Within GGA-PBEsol, tetragonal NpOSe [#129] is found to have a lattice constant a of 3.812 Å, a lattice constant c of 6.876 Å, a density of 11.04 g/cm³, a mean distance to the nearest neighbour of 2.519 Å, a shortest distance from Se to its first shell of neighbours of 2.994 Å and a longest distance from Se to its first shell of neighbours of 3.218 Å. Experiment gives it a = 3.873, c = 6.924 Å (100 K, diffraction).
Within r²SCAN, Cu8Ga [I4/mmm] is found to have a volume of 11.8 Å³/atom.
tetragonal CdMnGe [#129] was studied in HSE, where its net magnetic moment equals 0.00 μB/atom.
orthorhombic WCoPt6 [#69] was studied in EAM (force field), where its bulk modulus equals 257 GPa.
Within HSE12s, Ag3VSSe3 [R3m] is found to have an elastic constant C13 of 15.38 GPa, an elastic constant C33 of 29.55 GPa, an elastic constant C44 of 10.91 GPa, a Poisson's ratio (Hill average) of 0.312, a longitudinal speed of sound in a polycrystal of 2.578 km/s and a transverse speed of sound in a polycrystal of 1.347 km/s.
Within MACE-MPA-0 (machine-learned potential), orthorhombic WVTe4 [#35] (remark: doubtful: it includes the strain energy of another functional's geometry) is found to have a formation energy of -0.18 eV/atom.
Within GGA-PBEsol, orthorhombic Nb2C [#62] is found to have a calculated band gap of 0.00 eV. In the lab, NbC0.5 (alloy, orthorhombic) shows a band gap of 0 eV (a metal, no gap).
Lu3Ru2Al [P4/mmm] (-3.6% biaxial strain in the (001) plane, other dimensions held) was studied in r²SCAN, where its mean distance to the nearest neighbour equals 2.824 Å, its shortest distance from Ru to its first shell of neighbours equals 2.779 Å and its longest distance from Ru to its first shell of neighbours equals 2.851 Å.
Within GGA-PBEsol, tetragonal CrPt12Zn3 [#123] ((001) in-plane biaxial strain of -1%) is found to have a volume of 14.4 Å³/atom.
Within GGA-PBEsol, tetragonal Ti2ZnGa [#123] is found to have an elastic Debye temperature of 403.7 K.
Within GGA-PBEsol, Cr2BiTe6 [P-31m] (no spin) is found to have a density of states within about 0.4 eV of the Fermi level of 1.177 states/eV per atom and an energy relative to the ferromagnetic start of 714.8 meV per Cr atom.
orthorhombic C3H5Cl5NNb [#33] was studied in PET-MAD-S 1.6+D3(BJ) (machine-learned potential), where its lowest optical phonon at the zone centre (negative if imaginary) equals 23.25 cm⁻¹.
RhNiCu2Al4 [Immm] was studied in optPBE-vdW, where its density of states within about 0.4 eV of the Fermi level equals 0.299 states/eV per atom.
rhombohedral BaAl2HfO6 [#155] was studied in GGA-PBEsol, where its mean electron effective mass equals 0.54 m_e.
cubic HfAuAg4 [#216] was studied in r²SCAN, where its density of states within about 0.2 eV of the Fermi level equals 0.496 states/eV per atom.
Within GGA-PBEsol, monoclinic Ir4BSi [#12] is found to have a lowest optical phonon at the zone centre (negative if imaginary) of -306.7 cm⁻¹.